First-principles data

compound & symmetry & system & theory & K$_{0}$ [GPa] & expt. \\
\hline
tungsten carbide & F$\bar{4}$3m, #216 & - & RPBE & 264 & WC (P-6m2): bulk modulus 384 GPa (multi-anvil XRD equation of state) \\
pyrite-type zinc diselenide & - & - & PET-OMAD-S (machine-learned potential) & 63 & - \\
Ba$_{2}$SnZrO$_{6}$ & P4/mmm, #123 & - & SevenNet-0 (machine-learned potential) & 145 & - \\
L12 Pt$_{3}$Sn & - & - & SevenNet-l3i5 (machine-learned potential) & 195 & - \\
AgBeN & P2$_{1}$/c, #14 & - & PET-MAD-S 1.6 (machine-learned potential) & 104 & - \\
GeSSe & P3m1, #156 & - & PET-MAD-S 1.6+D3(BJ) (machine-learned potential) & 40 & - \\
Sc4C3 & R-3m & - & PET-MAD-S 1.6 (machine-learned potential) & 114 & Sc4C3 (I-43d): bulk modulus 157 GPa \\
NaPb$_{3}$ & P4/mmm, #123 & - & PBEsol & 38 & - \\
Ba$_{2}$LaNbO$_{6}$ & C2/m, #12 & - & MACE-MPA-0 (machine-learned potential) & 119 & - \\
Na2GeO2 & P212121 & on the lattice of Na2SnO2 & PBEsol & 15 & - \\
ordered ZnSe$_{0.5}$Te$_{0.5}$ & P3m1, #156 & - & Stillinger-Weber (force field) & 78 & - \\
MnFePt$_{6}$ & Fm$\bar{3}$m, #225 & constrained to the MnFeNi$_{6}$ lattice & PET-OMat-S (machine-learned potential) & 863 & - \\
CoCu & P$\bar{3}$m1, #164 & - & MEAM (force field) & 178 & - \\
mercury(II) hydride & P4$_{2}$/mnm, #136 & - & LDA & 24 & - \\
ZrWMo$_{2}$N$_{4}$ & P2/m, #10 & - & PET-MAD-S 1.6 (machine-learned potential) & 289 & - \\
NbP & I41md & - & AM05 & 205 & bulk modulus 207 GPa (synchrotron XRD in a diamond anvil cell) \\
K$_{4}$ZnBiAs & R3m, #160 & - & PBE & 13 & - \\
TiMoPt$_{3}$Co$_{3}$ & P$\bar{4}$m2, #115 & - & MACE-MPA-0 (machine-learned potential) & 242 & - \\
PdSe2 & Pa-3 & - & rVV10 & 82 & - \\
Cd4As2S & P3m1 & - & SevenNet-0 (machine-learned potential) & 29 & - \\
lanthanum monoselenide & Fm$\bar{3}$m, #225 & constrained to the LaTe lattice & PBE & 26 & unstrained LaSe (Fm-3m): bulk modulus 74 GPa (powder, synchrotron X-ray diffraction in a diamond anvil cell) \\
Co$_{2}$CuAl & P4/mmm, #123 & - & PET-OMat-S (machine-learned potential) & 166 & - \\
ReSSe & R3m, #160 & - & r2SCAN+rVV10 & 32 & - \\
barium aluminum niobate & Fm$\bar{3}$m, #225 & - & PBEsol & 173 & - \\